Pd3Au2Bi in P-3m1 by DFT-r2SCAN → volume 18 Å³/atom
SrCoAl4 in Cmcm by DFT-r2SCAN → volume 19 Å³/atom
CdZn2Se3 in Cc by r²SCAN+rVV10 → volume 24 Å³/atom
BiTeSe in C2/m by DFT-r2SCAN → volume 34 Å³/atom
Ba2La2O5 in C2/m by DFT-r2SCAN → volume 20 Å³/atom
Ni3GaSn2 in P6/mmm by DFT-r2SCAN → volume 16 Å³/atom
Ir8As23N in Pm by DFT-r2SCAN → volume 19 Å³/atom
Th2Fe3B6 in Cmmm, no spin by DFT-r2SCAN → volume 11 Å³/atom
Bi2In2Te5 in P-3m1 by r²SCAN+rVV10 → volume 33 Å³/atom
GaMo4Te4Se4 in F-43m by r²SCAN+rVV10 → volume 23 Å³/atom [experiment: volume 23.03 Å³/atom (diffraction)]
ordered GaSb0.5P0.5 in I-42d by r²SCAN+rVV10 → volume 24 Å³/atom
Mn4FeGa in C2/m by r²SCAN+rVV10 → volume 13 Å³/atom